A recoiling N atom in hexagonal AlN (aluminum nitride) (space group P63mc) (wurtzite phase, 15.7 eV PKA bonded to 4 Al, 192 atoms, T = 0 K, launched ~3° off [10-10] and 59° off the vector to a bonded neighbor, aimed to miss the Al atom 3.6 Å ahead by 0.5 Å, one MD run) was studied in r²SCAN molecular dynamics, where its time of the highest potential energy equals 42.3 fs, its distance of the struck atom from its site (at the highest potential energy) equals 2.57 Å, its closest Al-Al approach in the cell equals 2.68 Å, its closest Al-N approach in the cell equals 1.57 Å and its closest N-N approach in the cell equals 1.41 Å.
Within B2GP-PLYP-D3(BJ)//ωB97X-D3(BJ), dissociative electron ionisation of an isolated CF2ClBr molecule into CFClBr⁺, atomic fluorine and 2 outgoing electrons (remark: this method's mean absolute error is over its lab check's limit) is found to have a thermochemical threshold energy at 0 K of 12.82 eV.
the gas-phase reaction GeMe3(NMe2) → GeMe2(NMe2) + Me was studied in PBE0-D3(BJ), where its Ge-C distance to the leaving ligand in the reactant equals 1.956 Å, its total Wiberg-Mayer bond order to the leaving ligand equals 0.87, its relaxed force constant of the bond that breaks equals 248 N/m, its Bader charge on the leaving ligand in the reactant equals -0.40 e and its electronic dissociation energy to unrelaxed fragments equals 362 kJ/mol.
Within HSE06, oxygen interstitial defect in amorphous In-Ga-Zn oxide of metal composition In:Ga:Zn = 1:1:4 (at a site where it rests at charge 0 as a peroxide ion, with O bonded to Zn at 2.03 Å, Zn at 2.10 Å, Zn at 2.11 Å, and O bonded to Zn at 1.96 Å, In at 2.26 Å) (remark: a learned potential made the glass; not checked against measurements, and a related check on crystals missed; one site in one model) is found to have a transition level above valence band (0/-2) of 1.66 eV.
Within HSE06 on r²SCAN geometries, interstitial F at the C core of the basal 90° Shockley partial in hexagonal SiC (space group P63mc) (4H polytype, Burgers vector 1/3⟨1-100⟩, line along ⟨11-20⟩, glide plane (0001), core structure: glide set, with the single-period reconstruction, one defect per 12.3 Å of line) (remark: the same calculation in r2SCAN missed its lab check in Si; the clean core has a lower form, which was corrected for; the core shifts or is rebuilt, so it depends on the defects' spacing) is found to have a binding energy to the dislocation (positive if they attract, Fermi level 0.51 eV above the valence band) of 5.53 eV and a binding energy to the dislocation (positive if they attract, Fermi level 2.61 eV above the valence band) of 1.59 eV.
Within LDA on r²SCAN+rVV10 geometries, an Sr_Hf–V_O pair at the 180° domain wall lying in the (010) plane of the polar o-phase (Pca2₁) of Hf0.5Zr0.5O2 (tetragonal displacement pattern kept, polar layers unshifted, cations ordered on alternate (001) planes, 0 charge state, defect at (x, y, z) = (0, 0, 0) and (0.25, -0.25, 0.25) of the nonpolar parent cell, 3-fold O site, areal defect density 1/(53 Å²) on the wall) (remark: not checked against measurements; the defect partly reverses its neighbours; the defect changes its form as the wall passes; a layer can be half reversed, so the wall's places are only nominal; the wall slides freely from some places; a lower form on the path isn't counted) is found to have a binding energy to the wall (positive if they attract) of 0.433 eV.
Measurements on Ti2N (P42/mnm) find a formation enthalpy of -397.4 kJ/mol (handbook value quoted as experimental). tetragonal Ti2N (titanium nitride) (space group P42/mnm) was studied in r2SCAN, where its formation energy equals -1.47 eV/atom.
Within HISS, a nitrogen–gallium divacancy (Va(N)–Va(Ga)) in wurtzite GaN (net spin moment: 0 μB for charge 0, 1 μB for charge -1) (remark: a lower electronic state was found; such barriers missed their lab check, and real ones can be far lower) is found to have a Marcus capture barrier (electron capture at charge 0) of 0.00 eV and a Marcus capture barrier (hole capture at charge -1) of 0.00 eV.
transfer of the cyclic CCHCHCHCH ligand from adsorbed Mo(cyclo[CCHCHCHCH])(CO)2(NO) to the Mo(321) surface, giving Mo(CO)2(NO)* and cyclo[CCHCHCHCH]* was studied in harmonic transition-state theory on optB88-vdW//rev-vdW-DF2 (remark: the same calculation in rev-vdW-DF2 missed its lab check on barriers; the path may rise further; the barrier may be far too high, as the path may not begin at the reactant's lowest pose; only an estimate, as no saddle converged), where its log10 of the forward rate constant in s⁻¹ (200 °C) equals -4.6, its log10 of the forward rate constant in s⁻¹ (300 °C) equals -1.2, its log10 of the forward rate constant in s⁻¹ (400 °C) equals 1.2 and its log10 of the backward rate constant in s⁻¹ (300 °C, per site at unit coverages) equals -6.1.
Within PBEsol on HSE06 geometries, the vacancy–boron complex (Va(Si)–B(Ge)) in zincblende Si0.5Ge0.5 (an ordered alloy, charge 0, spin 1/2, about Cs symmetry, nucleus: Si with 4 Ge at 2.40 to 2.41 Å, 6.06 Å from the atom with the most spin) (remark: the isotropic part lacks core polarization) is found to have an isotropic ²⁹Si hyperfine coupling a of -13.4 MHz and an axial ²⁹Si hyperfine coupling b (A∥ = a + 2b) of -1.34 MHz.
The etch step (*O)3Si(CH3) + HF(g) → (*O)2SiF(CH3) + *OH (HF breaking the Si-O back bond) on amorphous SiO2 with 4.1 Si-CH3 per nm² (at the Si that starts bonded to O at 1.61, O at 1.64, O at 1.66 and C at 1.84 Å, whose 1.66 Å bond breaks, 1.45 nm² cell) was studied in r²SCAN+rVV10 (remark: may include the release of crowding strain; one patch of a glass that a learned potential made; one site of one small amorphous model), where its zero-point correction to the reaction energy (from the separated reactants to the product) equals 0.08 eV.
Within harmonic transition-state theory on rev-vdW-DF2, CH3CH2NHCH3(ads) → CH3CHNHCH3(ads) + H(ads) on the Rh(111) surface (remark: this method missed its lab check on barriers) is found to have a log10 of the forward rate constant in s⁻¹ (200 °C) of 7.3, a log10 of the forward rate constant in s⁻¹ (300 °C) of 8.3, a log10 of the forward rate constant in s⁻¹ (400 °C) of 8.9, a log10 of the backward rate constant in s⁻¹ (300 °C, per site at unit coverages) of 5.7 and a log10 of the reaction probability per collision from the gas (300 °C) of 0.0.
atomic Al adsorbed on Al/Ni-terminated NiAl(110) precovered with 12.2 Al per nm² (slab cell with a surface area of 1.64 nm²) was studied in r²SCAN+rVV10//rev-vdW-DF2 (remark: the same calculation in rev-vdW-DF2 missed its lab check on clean surfaces; the surface itself rearranges; the clean surface's cell may differ in width), where its change in adsorption energy from the clean surface (positive if weaker) equals -0.76 eV.
Within LDA, (Ca, Ti)-codoped AlN in the rocksalt structure (8.33% and 8.33% of cation sites, respectively) (fully relaxed Al40Ca4Ti4N48 supercell, one special quasi-random structure) (remark: not checked against measurements) is found to have a lattice constant a of 4.104 Å.
A surface W atom (bonded to 10 W, and to Cl of the adsorbate; level with the adsorbate-free surface's top heavy atom; one of 8 alike) beside reacted Si(nPr)Cl3 (split into C3H7Si (on W) and 3 × Cl (on W)) on bare W(110) (coverage 0.88 per nm²) was studied in RPBE ΔSCF on r²SCAN+rVV10 geometries (remark: its lab check passed, but had no case like this; other products may be lower), where its core-level W 4f7/2 binding energy (from the Fermi level, calibrated to one measured line) equals 31.23 eV and its core-level W 4f7/2 binding-energy shift (relative to the substrate's own line) equals -0.16 eV.
Within PBE0-D3(BJ)/SMD//B3LYP-D4, the cleavage of the Ge–Si bond by aqueous HF2⁻ in the Ge(SiH3)(OH)2-SiH3 cluster model of SiGe (explicit solvation by 3 further H2O, 1 mol dm⁻³ etchant, direct mechanism involving no adduct, as an alternative to the lowest route found) (remark: this method missed its lab check; ωB97M-V's barriers for Ge and SiGe are far above those from measured etch rates) is found to have a Gibbs energy barrier at 25 °C (largest rise from the reactants or any minimum reached first) of 135.3 kJ/mol.
Within optB88-vdW//rev-vdW-DF2, the NH2-covered Si-terminated (10-11) surface of hexagonal MoSi2 (slab cell with a surface area of 1.07 nm²) (remark: not checked against measurements; the surface itself rearranges; lies above a mixture of thinner and denser layers in rev-vdW-DF2) is found to have a mean formation energy per adsorbate (5.6 per nm², against NH3(g) and H2(g)) of -0.86 eV.
Within r²SCAN + Boltzmann transport with a constant mean free path, CaCu2P2 (space group I4/mmm) (r2SCAN structure) (remark: this method missed its lab check; the mean Hall coefficient's sign depends on the scattering that is assumed) is found to have an ordinary weak-field Hall coefficient at 295 K (negative if electron-like) (field along a) of -2.54 ×10⁻¹⁰ m³/C, an ordinary weak-field Hall coefficient at 295 K (negative if electron-like) (field along c) of -8.96 ×10⁻¹⁰ m³/C and an ordinary weak-field Hall coefficient at 295 K (negative if electron-like) (averaged over directions) of -4.68 ×10⁻¹⁰ m³/C.
the sublimation Zn4(dmae)4(Et)4(s) → Zn4(dmae)4(Et)4(g) (molecular crystal in P21/c with Z = 4 in the primitive cell, ordered approximant of a disordered structure) was studied in r²SCAN+rVV10//rev-vdW-DF2 (remark: the same calculation in rev-vdW-DF2 missed its lab check on differences between like compounds), where its static sublimation energy (no vibrations) equals 170.2 kJ/mol and its sublimation enthalpy at 298 K (estimated as the static energy minus 2RT) equals 165.3 kJ/mol.
Within CCSD(T)//ωB97X-D3(BJ), the reaction of SiHCl3 with SiH2Cl2 to form SiHCl2SiHCl2 and HCl in the gas phase (remark: not checked against measurements) is found to have an activation enthalpy at 298 K (from separated reactants, singlet path) of 272.9 kJ/mol.
Within RPBE, a single Ir adatom on fcc Co(100) (remark: the same calculation in r2SCAN+rVV10 missed its lab check on barriers; probably depends on the cell's size) is found to have a barrier for exchange with a surface atom of 1.037 eV.
Within HSE06, self-trapped holes (a peroxide at charge +2) in amorphous Ga2O3 (on atoms within a few Å of an O site at the top of the valence band, originally bonded to Ga at 1.78 Å, Ga at 1.92 Å, Ga at 1.94 Å) (remark: a learned potential made the glass; not checked against measurements, and a related check on crystals missed; a single hole may be bound too weakly; one site in one model; a lower form of another sort isn't counted) is found to have a transition level below conduction band (+2/+1) of 1.58 eV, a transition level below conduction band (+1/0) of 2.89 eV, a transition level above valence band (+2/+1) of 2.00 eV and a transition level above valence band (+1/0) of 0.69 eV.
Within HSE06-D3(BJ)//r²SCAN+rVV10, the reaction [C2H3O2]* + HfCl4 → Cl* + [C2H3O2]HfCl3* at a full inhibitor layer of acetic acid (bound by AcOH + OH* → C2H3O2* + H2O; 6.7 per nm²), less one molecule per cell, on a-HfO2 with a surface OH coverage of 6.7 per nm² (in-plane cell area 1.19 nm²) (remark: not checked against measurements; an unconfirmed saddle; one patch of a glass that a learned potential made) is found to have a transition-state energy (relative to the separated reactants) of -0.27 eV and an activation barrier (from the adsorbed state) of 1.52 eV.
One H2 molecule in TiO2 (amorphous) (lowest-energy solute site in one amorphous cell, centred 2.49 Å from the nearest atom of the solute-free host, minimum solute–host separation r(H–O) = 2.33 Å) was studied in PBE0-D3(BJ) on r²SCAN+rVV10 geometries (remark: not checked against measurements; a learned potential made the glass), where its solution energy (from the free gas, negative if bound) equals -0.02 eV.